First-principles data

FeInI4Br in P1 by r2SCAN+U => total magnetic moment per atom 0.00 μ_B/atom
Mn5TeO8 in R-3m by r2SCAN+U => total magnetic moment per atom 0.36 μ_B/atom
Ag4SnTeSe2 in R-3m by r2SCAN+rVV10 => volume per atom 23.7 Å3/atom
Tl2CoPdF6 in P4/mmm by r2SCAN+U => volume per atom 15.0 Å3/atom
CsOsCl6 in F-43m by r2SCAN+rVV10 => volume per atom 31.6 Å3/atom
K2MoBr4F2 in I4/mmm by HSE06 => computed Eg 1.80 eV
BaCdSiSe4 in Ama2 by r2SCAN+rVV10 => E_form -1.19 eV/atom
YW3B2 in P6/mmm by PBE => total magnetic moment per atom 0.00 μ_B/atom
UPdBi in P63mc by r2SCAN => volume per atom 24.9 Å3/atom
CaMnGe in P4/nmm by PBE => volume per atom 21.0 Å3/atom; vs experiment: volume 21.68 Å³/atom (diffraction)
Sr4Ni2Mn2O11 in R-3m by r2SCAN => total magnetic moment per atom 0.00 μ_B/atom
H4POBr in P1 by HSE06+D3 => computed Eg (direct) 4.75 eV, mass density 2.14 g/cm³
Lu2VO5 in C2/m by r2SCAN => total magnetic moment per atom 0.00 μ_B/atom
Ba2Mg3As2Te2 in P2/m by r2SCAN+rVV10 => computed Eg 1.61 eV
NaHfON in P21/m by r2SCAN => total magnetic moment per atom 0.00 μ_B/atom
ScI3 in P63/mmc by HSE06+D3 => volume per atom 41.4 Å3/atom
NaGaSe2 in I-42d by HSE06 => computed Eg 2.81 eV
CsAg in Fm-3m by PBE => computed Eg 1.18 eV
Ca2MgWO6 in P21/c by HSE06 => computed Eg 4.94 eV
LiOH·2H2O in P1 by r2SCAN+D4 => computed Eg 5.11 eV
CaNiGe in Pnma, ISPIN = 1 by r2SCAN => E_form -0.54 eV/atom
Ti5CAs3 in P63/mcm by r2SCAN => volume per atom 14.2 Å3/atom
Lu2CrO6 in Ccce by r2SCAN => mass density 7.71 g/cm³, decomposition energy (negative if stable) 17 meV/atom, cohesive energy of the solid 6.19 eV/atom
Mg3Ag in P63/mmc by r2SCAN => E_form -0.11 eV/atom
Ba4Fe3ZrO12 in Im-3 by PBE => largest site-resolved magnetic moment 2.83 μ_B, μ_0M_s 0.52 T, magnetic energy difference ΔE = E_other − EFM (lowest-energy other order) 27 meV per magnetic atom
NbSeBr in R3m by r2SCAN => E_form -1.10 eV/atom
(AsBr2Cl2)(BrCl2) in Cmm2 by r2SCAN+D4 => decomposition energy (negative if stable) 77 meV/atom
Ta2Os in Cmcm by PBE => volume per atom 16.8 Å3/atom
Th2AsP2 in P4/nmm by rev-vdW-DF2 => E_form -1.32 eV/atom
Ca4CoO5 in R-3m by r2SCAN+U+rVV10 => total magnetic moment per atom 0.00 μ_B/atom
CrSbSe3 in Pnma by PBE => largest site-resolved magnetic moment 2.81 μ_B, μ_0M_s 0.29 T, magnetic energy difference ΔE = E_other − EFM (lowest-energy other order) 3 meV per magnetic atom; vs experiment: net moment 0.6 μB/atom (at 1.8 K, by magnetometry, on a polycrystal)
AgZn2BS4 in I-42m by r2SCANh => computed Eg (direct) 3.44 eV, mass density 4.39 g/cm³